r2SCAN meta-GGA predicts that YNi4Al in Cmmm has a volume of 13.8 Å³ per atom.
PBEsol+D3(BJ) gives Na2LaBiS4 in P2/m a volume of 22.9 Å³ per atom.
r2SCAN+D3(BJ) gives NbCdCl4 in C2/m a volume of 25.3 Å³ per atom.
HSE06 hybrid DFT predicts that B19 TiPt in Pmma has a volume of 15.3 Å³ per atom. Experiment gives TiPt (Pm-3m) a volume of 16.26 Å³/atom (diffraction).
PET-MAD-S 1.6 (machine-learned potential) gives TaMoC2 in P-6 a volume of 11.5 Å³ per atom.
DFT (PBEsol) predicts that BaAgSn in Imm2 has a volume of 28.6 Å³ per atom.
r2SCAN meta-GGA predicts that BaCuInSn2 in Imm2 has a volume of 26.7 Å³ per atom.
mBEEF predicts that Ru3Co2Al5 in P4/mmm has a volume of 12.4 Å³ per atom.
PET-OMAD-S (machine-learned potential) gives SrPd2Sn2 in P-1 a volume of 23.3 Å³ per atom.
HSE06 hybrid DFT gives cesium nitrate in Pmmn a volume of 18.5 Å³ per atom. In experiments on CsNO3 (P31), the volume is 17.70 Å³/atom (diffraction).
BEEF-vdW gives Cu2GeSTe2 in Imm2 (+3% uniaxial strain along [001]) a volume of 25.4 Å³ per atom.
HSEsol gives Hf2ZrTiO8 in Cmm2 (+2.4% biaxial strain in the (001) plane) a volume of 12.2 Å³ per atom.
r2SCAN meta-GGA gives MnZn12 in Im-3 (remark: doubtful) a volume of 14.9 Å³ per atom.
DFT (PBEsol) predicts that ZrWIr6 in P-6m2 has a volume of 14.7 Å³ per atom.
r2SCAN meta-GGA predicts that Ga3AlSeTe5 in Cm has a volume of 31.4 Å³ per atom.
MACE-MPA-0 (machine-learned potential) predicts that Hg5MnSe2Te4 in P3m1 (remark: not the ground state) has a volume of 34.4 Å³ per atom.
SevenNet-0 (machine-learned potential) predicts that CaNiCu4 in P-6m2 has a volume of 14.8 Å³ per atom.
HSE06 hybrid DFT predicts that nickel disilicide in Cmce has a volume of 12.5 Å³ per atom. Experiment gives NiSi2 (Fm-3m) a volume of 13.17 Å³/atom (diffraction).
MACE-MPA-0 (machine-learned potential) predicts that Hf6VMoSi4 in C2/m (remark: doubtful: it relaxed to a cell whose proportions differ from the given one's by over 8%) has a volume of 17.3 Å³ per atom.
TM predicts that Mg2PN3 in Cmc21 (-2% biaxial strain in the (100) plane) has a volume of 10.5 Å³ per atom. Experiment gives unstrained Mg2PN3 (Cmc21) a volume of 10.87 Å³/atom (diffraction).
WC predicts that BaSrTe2 in P4/mmm (ε_[001] = +1%, uniaxial) has a volume of 39.5 Å³ per atom.
DFT (PBEsol) predicts that WRh7 in Fm-3m has a volume of 13.7 Å³ per atom.
DFT (PBEsol) predicts that CaY2Au3 in P4/mmm has a volume of 22.6 Å³ per atom.
optB88-vdW predicts that C2Cl4S2 in P21/c (at 6 GPa) has a volume of 17.5 Å³ per atom.
vdW-DF3-opt2 predicts that Ti3Si4C7 in R3m has a volume of 11.5 Å³ per atom.
r2SCAN+D3(BJ) predicts that GeCl4 in I-42m has a volume of 29.2 Å³ per atom. Experimentally, GeCl4 (P21/c) has a volume of 29.76 Å³/atom (193 K, diffraction).
DFT (PBEsol) gives Ti2Rh in I4/mmm (-2.4% (001) biaxial strain) a volume of 14.5 Å³ per atom.
r2SCAN+SOC predicts that Sc2PBi in P63/mmc (+0.5% (11-20) biaxial strain) has a volume of 22.7 Å³ per atom.
PET-OMAD-S (machine-learned potential) predicts that PtPd2 in P-3m1 has a volume of 14.7 Å³ per atom.
SOGGA gives InAl4AsSb4 in R3m (ε_[11-20] = +1.5%, uniaxial) a volume of 28.9 Å³ per atom.
DFT (PBEsol) gives Sn2Ge3Se2Te3 in R3m a volume of 26.2 Å³ per atom.
r2SCAN meta-GGA gives In2Al4P3Sb3 in P3m1 a volume of 26.5 Å³ per atom.